- half-Heusler LiMgAs, uniaxial strain ε = -0.75% along [001]: HSE06@PBE theoretical bandgap energy 1.96 eV
- GeO₂ (#20): DFT (PBEsol) theoretical bandgap energy 3.20 eV; vs measured: GeO2 (rutile, P42/mnm): band gap 4.68 eV (10 K, optical absorption)
- Al₅Ga₂N₇ (#160): DFT-LDA theoretical bandgap energy 2.90 eV
- MoO₃-II (#11), uniaxial strain ε = +0.5% along [010]: HSE06@PBE theoretical bandgap energy 3.30 eV; vs measured: unstrained MoO3 (orthorhombic alpha-MoO3, Pnma): band gap 3.2 eV
- Fe₃Ni₅Zn₂ (#123), (001) biaxial strain, ε = -0.75%: DFT (PBE) theoretical bandgap energy 0.00 eV
- ordered In₀.₅Al₀.₅YN₂ (#156), P3m1 configuration, 40% heteroatomic pairs: HSEsol theoretical bandgap energy 2.09 eV
- AuNaTe₄ (#13): PBE+D3 theoretical bandgap energy 0.27 eV
- ordered Ga₀.₅Al₀.₅BN₂ (#156), (0001) biaxial strain, ε_∥ = +1.5%, ε_⊥ = 0: DFT (PBEsol) theoretical bandgap energy 3.04 eV
- InB2AlN4 (P-4m2): HSEsol theoretical bandgap energy 3.12 eV
- ordered LiTa₀.₅Nb₀.₅O₃ (#146): GW (G0W0 from PBE) theoretical bandgap energy 5.08 eV
- GeSi₁₁ (#8): HSE06@PBE theoretical bandgap energy 0.94 eV
- NiMo₂ (#139): r2SCAN meta-GGA theoretical bandgap energy 0.00 eV
- CaSnCl₄ (#129), at p = 1 GPa: HSE06@PBE theoretical bandgap energy 3.71 eV
- InTe (R3m), at 1.5 GPa: PBE+D3(BJ) theoretical bandgap energy 0.19 eV; vs measured: InTe (tetragonal TlSe-type, I4/mcm) at ambient pressure: band gap 0.4 eV (77 K, scanning tunnelling spectroscopy)
- Hf2SeSCl4 (P4/mmm): HSE06@PBE theoretical bandgap energy 1.99 eV
- MnSnO₄ (#65): LDA+U (remark: doubtful: so small a gap may close between the k-points) theoretical bandgap energy 0.02 eV
- antiperovskite Ca₃SnO (#221): HSEsol theoretical bandgap energy 0.35 eV
- Na2Te (Fm-3m), +1.6% uniaxial strain along [111]: HSE06@PBE theoretical bandgap energy 2.67 eV
- GeSi₅C₆ (#157), (101̄0) biaxial strain, ε = -0.5%: GW (G0W0 from PBE) theoretical bandgap energy 3.16 eV
- Mo6PbS8 (R-3): DFT (PBEsol) theoretical bandgap energy 0.00 eV
- ordered Ge₀.₇₅Si₀.₂₅O₂ (#10), (010) biaxial strain, ε_∥ = +2.4%, ε_⊥ = 0: GW (G0W0 from PBE) theoretical bandgap energy 3.68 eV
- phenacite-type Ge₃N₄, (0001) biaxial strain, ε = +1.5%: DFT (PBEsol) theoretical bandgap energy 1.64 eV
- paraelectric LiNbO₃ (#167), at p = 16 GPa: HSE06@PBE theoretical bandgap energy 4.72 eV; vs measured: LiNbO3 (R3c) at ambient pressure: band gap 4.0 eV (approximate value)
- ordered Ta₀.₂Nb₀.₈N (#166), at p = 16 GPa: DFT (PBEsol) theoretical bandgap energy 0.00 eV